cubic perovskite strontium zirconium trioxide
functional: GW (G0W0@PBEsol)
calculated energy band gap: 4.99 eV

chalcopyrite MgSiN2 [I-42d], +0.8% uniaxial strain along [001]
functional: HSE
calculated energy band gap: 4.70 eV
experiment: unstrained MgSiN2 (wurtzite-type superstructure, orthorhombic, Pna21): band gap 5.6 eV (powder, X-ray absorption and emission spectroscopy)